Measurements on ZnS (F-43m) find a volume of 19.84 Å³/atom (diffraction). When sphalerite (ZnS) is calculated with RPBE+D3, the mean atomic volume is 19.6 Å³ per atom. We ran vdW-DF2 on tetragonal PbTiO3 (#99) ((001) plane strained biaxially by +1%) and found that its hole effective mass (harmonic mean over directions) is 0.511 m_e. We ran r2SCAN on tetragonal YAlN2 (#129) and found that its mean atomic volume is 12.0 Å³ per atom. When rhombohedral BeZnS2 (#160) is calculated with PBEsol, the calculated smallest valence-to-conduction band gap at the same k-point is 3.203 eV. In the lab, LiInO2 (I41/amd) shows an optical gap of 4.0 eV (from a Tauc plot, at an unstated temperature, by diffuse reflectance, on a powder). When α-LiFeO2-type LiInO2 ((001) plane strained biaxially by -1%) is calculated with PBEsol, the calculated energy gap is 1.87 eV. In the lab, GeO2 (P42/mnm) shows a band gap of 4.6 eV (rutile). We ran revPBE on tetragonal GeO2 and found that its calculated smallest valence-to-conduction band gap at the same k-point is 1.399 eV. When AuIn2 (Fm-3m) (-0.8% biaxial strain in the (001) plane) is calculated with PET-OMat-S (machine-learned potential), the energy relative to the unstrained structure is 0.727 meV/atom and the mean in-plane stress σ∥ (positive = tensile) is -0.625 GPa. We ran PBEsol on cubic Li3Sb (#225) ((001) plane strained biaxially by -1.6%) (remark: without LO-TO splitting) and found that its maximum zone-center phonon frequency (no LO-TO splitting) is 351 cm^-1.